Simulation summary

[LDA] ZnCdMg2O4 (#123), +3% biaxial strain in the (001) plane: softest optical mode frequency at q = 0 (negative if unstable) = -33.00 cm-1
[r²SCAN] PdCoSi4 (#166), -3% uniaxial strain along [0001] (remark: doubtful: the average over energy may be far from the value at the Fermi level itself, and can even change the other way): DOS near EF (about ±0.4 eV) = 0.201 states/eV per atom
[PET-OMAD-S (machine-learned potential)] calcium selenogallate (CaGa2Se4) (#82): isotropic shear modulus μ (Hill approximation) = 13.69 GPa, Hill-averaged Young's modulus = 35.08 GPa, elastic constant C11 = 66.89 GPa, elastic constant C12 = 18.45 GPa, elastic constant C13 = 20.01 GPa, elastic constant C33 = 23.43 GPa
[RPBE] TaHf6B7 (#12) (remark: doubtful: it includes the strain energy of another functional's geometry): E_form = -0.45 eV/atom
[RPBE+U] calcium titanium oxide (CaTiO3) (#99) (remark: doubtful: it relaxed to a cell whose proportions differ from the given one's by over 8%; without LO-TO splitting): highest phonon wavenumber at q = 0 (without LO–TO splitting) = 723 cm-1
[PBEsol] WMoSi4 (I41/amd): E_form = -0.53 eV/atom
[revTPSS] YTaTe4 (P-6m2), at 1.5 GPa: DOS near EF (about ±0.2 eV) = 0.922 states/eV per atom
[PBE] Eu2STe (P4/mmm), +1% uniaxial strain along [001] (remark: doubtful): DOS near EF (about ±0.2 eV) = 0.663 states/eV per atom, spin polarization around the Fermi energy = 84.72 %
[PBE+D3(BJ)] GaIn3Se4 (#8): bulk modulus B = 28 GPa
[r²SCAN] Cd2SeTe (#115), +1% biaxial strain in the (001) plane: computed minimum direct energy gap = 0.998 eV
[rigid-ion Morse (force field)] α-PbO2-type stannic oxide (#60): mean atomic volume = 11.8 Å^3/atom [experiment: SnO2 (P42/mnm): volume = 11.92 Å³/atom (diffraction)]
[PBEsol] cristobalite-type boron arsenate: softest optical mode frequency at q = 0 (negative if unstable) = 203.3 cm-1